DFT results

r2SCAN run on NaLiMoO4 (sodium lithium molybdenum oxide) (No. 74) finished: theoretical Eg = 4.61 eV
GW (G0W0 from HSE06) run on InSe (indium(II) selenide) (No. 12), start: HSE06 finished: theoretical Eg = 2.08 eV [observed: InSe (phase not stated): band gap = 1.3 eV (298 K, direct, bulk)]
an optimally tuned hybrid with spin-orbit coupling run on Tl2InBr3 (Cmcm) finished: theoretical Eg = 2.67 eV
HSE06+D3 run on monoclinic KClO3 (P21/m) finished: theoretical Eg = 7.29 eV [observed: band gap = 8.0 eV (reflection and photoemission yield spectra)]
r2SCAN run on BaSr(ClO4)Cl3 (Pmn21) finished: theoretical Eg = 5.87 eV
HSE06 run on NaBeBO3 (No. 2) finished: theoretical Eg = 6.64 eV
HSE06 run on Ba2Ge (barium germanide) (No. 62) finished: theoretical Eg = 0.32 eV
DD-r2SCANH with spin-orbit coupling run on orthorhombic CsAgCl2 finished: theoretical Eg = 5.33 eV [observed: band gap = 4.17 eV (powder, UV-vis absorption)]
HSE06 run on GaNbO4 (gallium orthoniobate) (No. 30) finished: theoretical Eg = 4.71 eV
HSE06 run on B2 muriate of potash (No. 221) finished: theoretical Eg = 6.37 eV [observed: KCl (rock salt, Fm-3m): band gap = 8.7 eV (mostly low-temperature values)]
r2SCAN run on BaHgAsF (P4/nmm) finished: theoretical Eg = 0.00 eV
r2SCAN run on T′-Pr2CuO4 (I4/mmm) (remark: 4f levels left out) finished: theoretical Eg = 0.23 eV